{"formula": "delafossite CuInO2", "sg": "R-3m", "xc": "r2SCAN+U+rVV10", "wavenumber of the strongest IR band [cm-1]": 383, "IR intensity of the strongest mode [km/mol per formula unit]": 1086, "volume-normalised total infrared band strength [km/mol per Å³]": 32.32, "IR intensity ratio I_max/ΣI [%]": 62, "highest Γ-point phonon frequency without LO–TO splitting [cm-1]": 673, "experiment": "highest zone-centre phonon 678 cm⁻¹ (3-layer polytype, powder, Raman)"}